Q: What does r²SCAN+U give for CaVO3 [P4mm]?
A: The largest atomic moment is 0.70 μB, the magnetisation is 0.00 T and the lead of parallel spins over the best other order is -54.1 meV per magnetic atom.

Q: What does GGA-PBE give for Ba1 Ge1 K2 S4 [Cmc2₁, orthorhombic]?
A: The volume is 28.6 Å³ per atom.

Q: What does r²SCAN give for Al2 Ni1 Re2 [I4/mmm, tetragonal]?
A: The net moment is 0.00 μB per atom.

Task: estimate the r²SCAN+rVV10 result for CsCrCl3 [P21/c].
Answer: net moment 0.00 μB per atom

Experimentally, Br1 Cl1 Hg1 (phase not stated) has a density of 5.72 g/cm³.
Q: What does r²SCAN+rVV10 give for Br1 Cl1 Hg1 [Pnma, orthorhombic]?
A: The density is 6.06 g/cm³, the energy above competing phases is 9 meV/atom and the cohesive energy is 1.86 eV/atom.

Task: estimate the r²SCAN+rVV10 result for Au1 Ba1 N1 Sr1 [Cmcm, orthorhombic].
Answer: volume 24.9 Å³ per atom

Task: estimate the HSE result for SrCaO2 [R-3m].
Answer: theoretical least direct gap 5.14 eV

Task: estimate the r²SCAN result for Cd2 Cu1 Sc1 Te4 [R-3m, rhombohedral].
Answer: density 5.15 g/cm³, energy above competing phases 107 meV/atom and cohesive energy 3.03 eV/atom

Q: What does DD-r²SCANH with spin-orbit coupling give for Rb1 Se2 Tl1 [I4/mcm, tetragonal]?
A: The excess of the least direct gap over the band gap by DD-r2SCANH is 0.14 eV.

Q: What does r²SCAN+U give for MnHfO3 [Ibca]?
A: The net moment is 0.00 μB per atom.

Task: estimate the GGA-PBEsol result for As2 F1 O10 Ta3 [C2, monoclinic].
Answer: volume 14.8 Å³ per atom

Task: estimate the r²SCAN+rVV10 result for B3 Nb1 S2 Ta2 [P3m1, trigonal].
Answer: energy of formation -0.97 eV per atom

Task: estimate the r²SCAN result for U4As3N4 [Amm2].
Answer: largest atomic moment 1.45 μB, magnetisation 0.36 T, size of the spin polarisation at Fermi level 85 % and lead of parallel spins over the best other order 27 meV per magnetic atom

Task: estimate the r²SCAN result for F4 Na2 V1 [Cmmm, orthorhombic].
Answer: theoretical least direct gap 1.94 eV

Q: What does r²SCAN+U give for Fe1 O6 W1 Zn2 [P1, triclinic]?
A: The largest atomic moment is 3.41 μB, the magnetisation is 0.00 T and the lead of parallel spins over the best other order is -4 meV per magnetic atom.

Q: What does GGA-PBE give for Pt4CuAl3 [Cmmm]?
A: The bulk modulus is 193 GPa.

Task: estimate the GGA-PBE result for Mn3 Nb6 O11 [P-3m1, trigonal].
Answer: volume 12.3 Å³ per atom

Q: What does GGA-PBE give for double perovskite Sr₂CrRuO₆ [Fm-3m, cubic]?
A: The net moment is 0.00 μB per atom.

Task: estimate the r²SCAN result for Ga3 K2 Te4 [C2/m, monoclinic].
Answer: density 4.27 g/cm³ and cohesive energy 2.89 eV/atom

Task: estimate the PBEsol, quasi-harmonic to first order result for Pb1 S6 Sr1 Zr2 [Pmc2₁, orthorhombic].
Answer: mean linear thermal expansion at 300 K by PBEsol 12.8 10⁻⁶/K, mean linear thermal expansion from 300 to 1000 K by PBEsol 13.4 10⁻⁶/K and mean Grüneisen parameter at 300 K by PBEsol 1.72

Q: What does DD-r²SCANH with spin-orbit coupling give for Br1 Cl3 Na4 [Pm-3m, cubic]?
A: The excess of the least direct gap over the band gap by DD-r2SCANH is 0.00 eV.

Q: What does r²SCAN give for Mn6 Sc1 Si6 [P6/mmm, hexagonal]?
A: The density is 5.35 g/cm³, the energy above competing phases is 2 meV/atom, the cohesive energy is 4.38 eV/atom and the states at Fermi level is 0.21 per eV per atom.

Task: estimate the r²SCAN result for Cu5Cd2O8 [Immm].
Answer: density 5.51 g/cm³, energy above competing phases 109 meV/atom, cohesive energy 3.72 eV/atom and states at Fermi level 0.24 per eV per atom

Q: What does r²SCAN give for LiVN2F4 [I-4]?
A: The energy of formation is -2.32 eV per atom.

Task: estimate the r²SCAN result for Li2MnCl4 [C2/m].
Answer: largest atomic moment 4.42 μB, magnetisation 0.00 T and lead of parallel spins over the best other order -4 meV per magnetic atom

Measurements on BaSnO3 (Pm-3m) find a smallest direct gap of 3.57 eV (cubic perovskite, single crystal, 300 K, STEM-EELS) and a density of 7.24 g/cm³.
Task: estimate the r²SCANh result for perovskite barium stannate.
Answer: theoretical least direct gap 3.00 eV, density 7.23 g/cm³ and energy above competing phases -38 meV/atom

Task: estimate the G0W0@HSE06 result for As1 Cs1 Sr1 [P4/nmm, tetragonal] (start: HSE06).
Answer: least direct gap by G0W0 from HSE06 2.48 eV and excess of the least direct gap over the band gap by G0W0 from HSE06 0.17 eV

Task: estimate the r²SCAN result for CeNiGeN [P4/nmm].
Answer: volume 15.3 Å³ per atom

Task: estimate the GGA-PBE result for M-fergusonite lutetium niobate.
Answer: density 7.53 g/cm³, energy above competing phases -80 meV/atom and cohesive energy 7.06 eV/atom

Q: What does HSE give for CaHfS3 [Pnma]?
A: The theoretical least direct gap is 2.34 eV.

As measured, LaIr4B4 (P42/n) has a volume of 12.99 Å³/atom (diffraction).
Q: What does r²SCAN give for LaIr4B4 [P42/n]?
A: The volume is 13.1 Å³ per atom.

As measured, BaBiO3 (C2/m) has a volume of 16.35 Å³/atom (diffraction).
Q: What does r²SCAN give for monoclinic barium bismuthate [C2/m, monoclinic]?
A: The volume is 16.6 Å³ per atom.